Computed values

Task: estimate the DD-r2SCANH result for Ba2HFBr2 [P-4m2].
Answer: theoretical Eg (direct) 6.202 eV

Q: What does r2SCAN meta-GGA give for 2H-ScCuO2 [P63/mmc] (at 5 GPa)?
A: The theoretical Eg (direct) is 2.605 eV.
As measured, ScCuO2 (3-layer polytype, R-3m) at ambient pressure has an optical gap of 3.88 eV (powder, UV-vis absorption spectra).

Q: What does DFT (PBEsol) give for Na3In3SeS5 [P31m] (at 2 GPa)?
A: The theoretical Eg (direct) is 1.987 eV.

Q: What does HSE06 hybrid DFT give for Mg3HgS4 [P-43m] (+1% biaxial strain in the (110) plane)?
A: The theoretical Eg (direct) is 2.894 eV.

Task: estimate the r2SCANh result for rubidium hexafluorotantalate (RbTaF6) [Fm-3m].
Answer: theoretical Eg (direct) 8.290 eV

Task: estimate the DFT-LDA result for strontium chloride (SrCl2) [P42/mnm] (on the lattice of CaCl2).
Answer: theoretical Eg (direct) 5.330 eV
In experiments on unstrained SrCl2 (Fm-3m), the band gap is 7.5 eV (Cl K and L2).

Task: estimate the HSE06 hybrid DFT result for AgScSnO4 [I-4].
Answer: theoretical Eg (direct) 3.222 eV

Task: estimate the GW (G0W0@r2SCAN) result for magnesium telluride (MgTe) [P42/mnm] (at 1 GPa).
Answer: theoretical Eg (direct) 4.154 eV
Measurements on MgTe (F-43m) at ambient pressure find a band gap of 3.6 eV.